SCAN run on monoclinic KClO3 (space group P21/m) finished: lattice constant a = 4.613 Å, lattice constant b = 5.548 Å, lattice constant c = 6.833 Å, cell angle β = 107.71 degrees [measured: a = 4.657, b = 5.591, c = 7.099 Å (single crystal, single-crystal X-ray diffraction, on the paper's own axes)]
rev-vdW-DF2 run on Bi4Ge3O12 (space group I-43d) finished: volume = 15 Å³ per atom [measured: volume = 15.22 Å³/atom (diffraction)]
SCAN run on PrAs (space group Fm-3m) finished: volume = 28 Å³ per atom [measured: volume = 26.96 Å³/atom (diffraction)]
HSE06, corrected for spin-orbit coupling run on PtS (space group P42/mmc) finished: formation energy = -0.6 eV per atom [measured: formation enthalpy = -82.4 kJ/mol (cooperite, 298.15 K)]
r2SCANh run on calcite (CaCO3) (remark: of the electrons alone, at long wavelengths) finished: refractive index = 1.60, birefringence = 0.161 [measured: refractive index = 1.63 (powder, filler pigment), size of the birefringence = 0.172 (calcite, at 589 nm)]
PBE0 run on LiGaO2 (space group Pna21) finished: isotropic shear modulus = 52.0 GPa, isotropic Young's modulus = 132 GPa, isotropic Poisson's ratio = 0.267, elastic constant C11 = 183 GPa, elastic constant C12 = 70.7 GPa, elastic constant C13 = 54.2 GPa
r2SCAN+D3 run on RbAg2SbS4 (space group P3221) finished: formation energy = -0.5 eV per atom
optB88-vdW run on LiV3O8 (space group P21/m) finished: formation energy = -2.5 eV per atom
r²SCAN run on Cs2CdGe3Se8 (space group P212121) finished: volume = 33 Å³ per atom [measured: volume = 31.10 Å³/atom (293 K, diffraction)]
revPBE run on BaTm2ZnO5 (space group Pnma) finished: static dielectric constant = 24 [measured: static permittivity = 16.1 (at 9.9 GHz)]
PBE0 run on HgIn2S4 (space group Fd-3m), on the r2SCAN structure finished: theoretical least direct gap = 2.32 eV [measured: smallest direct gap = 1.75 eV (optical reflection)]
r2SCAN0 run on cubic Laves phase LaAl2 (space group Fd-3m) finished: lattice constant a = 8.128 Å [measured: a = 8.153 Å (Cu2Mg type)]
GGA-PBEsol run on B27 FeB finished: volume = 8 Å³ per atom [measured: volume = 8.23 Å³/atom (300 K, diffraction)]
HSE run on scheelite-type LiLuF4 finished: formation energy = -3.9 eV per atom
revPBE+D3 run on C15 SmRh2 finished: formation energy = -0.7 eV per atom [measured: formation enthalpy = -197 kJ/mol (by direct synthesis calorimetry)]
r2SCAN+U, with Dy³⁺ and U = 5 eV run on half-Heusler DyNiSb, at the r²SCAN equilibrium geometry finished: theoretical band gap = 0.2 eV [measured: band gap = 0.13 eV (quoted experiment)]